[PBE0] hexagonal GaO3Y (P6_3cm, No. 185): calculated widest gap near the Fermi level = 5.481 eV, calculated gap between filled and empty levels = 5.481 eV
[GW (G0W0@r2SCAN)] KHS (Pmc21), Se substituting for S (site 2 of 2), 1 in 8: calculated widest gap near the Fermi level = 5.588 eV, calculated gap between filled and empty levels = 5.588 eV
[DFT (PBEsol)] CuLa3S7Sn (P6_3, No. 173), chlorine-on-sulfur substitution (site 3 of 3), 1 in every 28 substituted: calculated widest gap near the Fermi level = 1.555 eV, calculated gap between filled and empty levels = 0.000 eV
[HSEsol] chalcopyrite As2CdSn (remark: doubtful): calculated widest gap near the Fermi level = 0.229 eV, calculated gap between filled and empty levels = 0.229 eV; vs expt.: band gap = 0.22 eV (polycrystal, 98% dense, thermal activation of high-temperature resistivity)
[r2SCAN+D3(BJ)-ATM] Al5GaP6 (P31m, No. 157), germanium-on-phosphorus substitution (site 2 of 3), 1 in every 18 substituted: calculated widest gap near the Fermi level = 1.684 eV, calculated gap between filled and empty levels = 0.000 eV
[B3LYP] BiLiSr (Pnma, No. 62), neutral bismuth vacancy defect, 24 atoms per supercell (remark: doubtful: the moment doesn't fit the electron count, so bands are partly filled on this k-mesh): calculated widest gap near the Fermi level = 0.651 eV, calculated gap between filled and empty levels = 0.000 eV, net spin moment of the cell = 0.750 μB, largest spin moment on one atom = 0.049 μB
[PBEsol+U] Cu2GaAlS2Se2 (C2), Cl substituting for S, 25% Cl (remark: doubtful: the moment doesn't fit the electron count, so bands are partly filled on this k-mesh): calculated widest gap near the Fermi level = 0.532 eV, calculated gap between filled and empty levels = 0.000 eV
[hybrid DFT (HSE06)] AlIn6P7 (R3m, No. 160), lead-on-indium substitution (site 2 of 6), 1 in every 18 substituted: calculated widest gap near the Fermi level = 0.798 eV, calculated gap between filled and empty levels = 0.000 eV
[r2SCAN+D4] Al4Ga4NP7 (P1, No. 1): calculated widest gap near the Fermi level = 0.598 eV, calculated gap between filled and empty levels = 0.598 eV
[DFT-LDA] AgHgIS (Pmma, No. 51) (remark: doubtful: it relaxed to a cell whose proportions differ from the given one's by over 8%): calculated widest gap near the Fermi level = 1.163 eV, calculated gap between filled and empty levels = 1.163 eV
[hybrid DFT (HSE06)] BeS4Te3Zn6 (Cm, No. 8), copper-on-zinc substitution (site 3 of 6), 1 in every 12 substituted: calculated widest gap near the Fermi level = 1.622 eV, calculated gap between filled and empty levels = 0.000 eV
[hybrid DFT (HSE06)] Cd2Mg3Se8Zn3 (Pm, No. 6), aluminum-on-zinc substitution (site 2 of 3), 1 in every 6 substituted: calculated widest gap near the Fermi level = 2.029 eV, calculated gap between filled and empty levels = 0.000 eV
[DD-PBE0] Cs2Pt3S4 (Fmmm, No. 69), neutral sulfur vacancy defect, 36 atoms per supercell: calculated widest gap near the Fermi level = 2.415 eV, calculated gap between filled and empty levels = 2.415 eV
[hybrid DFT (HSE06)] Ge2Si3Sn (Pm, No. 6), neutral tin on the silicon site (site 3 of 6), 24 atoms per supercell: calculated widest gap near the Fermi level = 0.572 eV, calculated gap between filled and empty levels = 0.572 eV
[hybrid DFT (HSE06)] O6Sn5 (P2_1/c, No. 14): calculated widest gap near the Fermi level = 2.145 eV, calculated gap between filled and empty levels = 2.145 eV
[PBE0] 2H-BaNiO3, manganese-on-nickel substitution, 1 in every 12 substituted: calculated widest gap near the Fermi level = 4.049 eV, calculated gap between filled and empty levels = 4.049 eV, net spin moment of the cell = 3 μB, largest spin moment on one atom = 2.686 μB
[TASK] Sb2Se2Te (R3m, No. 160): calculated widest gap near the Fermi level = 0.508 eV, calculated gap between filled and empty levels = 0.508 eV
[AM05] sinoite (N2OSi2), antimony-on-oxygen substitution, doped with 25% antimony: calculated widest gap near the Fermi level = 2.299 eV, calculated gap between filled and empty levels = 0.089 eV
[hybrid DFT (HSE06)] O2Si (P6_322, No. 182), platinum-on-silicon substitution, 1 in every 12 substituted: calculated widest gap near the Fermi level = 3.324 eV, calculated gap between filled and empty levels = 2.525 eV; vs expt.: undoped O2Si (amorphous): band gap = 8.9 eV (approximate)
[hybrid DFT (HSE06)] HfO6Ti2 (P1, No. 1), neutral lithium interstitial, 36 atoms per supercell: calculated widest gap near the Fermi level = 2.441 eV, calculated gap between filled and empty levels = 1.819 eV, net spin moment of the cell = 1 μB, largest spin moment on one atom = 0.708 μB
[hybrid DFT (HSE06)] CaN2Si (Pna2_1, No. 33), arsenic-on-nitrogen substitution (site 2 of 2), 1 in every 16 substituted: calculated widest gap near the Fermi level = 3.875 eV, calculated gap between filled and empty levels = 3.875 eV; vs expt.: undoped CaN2Si (Pbca): optical gap = 4.5 eV (at an unstated temperature, by diffuse reflectance)
[OFR2] Hf4S5Se3 (P3m1), Nb substituting for Hf (site 2 of 4), 1 in 12 (remark: doubtful: the moment doesn't fit the electron count, so bands are partly filled on this k-mesh): calculated widest gap near the Fermi level = 0.251 eV, calculated gap between filled and empty levels = 0.000 eV
[DFT (PBEsol)] AlAs2Ga2P (Cm, No. 8), antimony-on-arsenic substitution, 1 in every 10 substituted (remark: doubtful: it relaxed to a cell whose proportions differ from the given one's by over 8%): calculated widest gap near the Fermi level = 1.184 eV, calculated gap between filled and empty levels = 1.184 eV
[optB88-vdW] S5Te3Zn8 (P3m1, No. 156): calculated widest gap near the Fermi level = 0.304 eV, calculated gap between filled and empty levels = 0.304 eV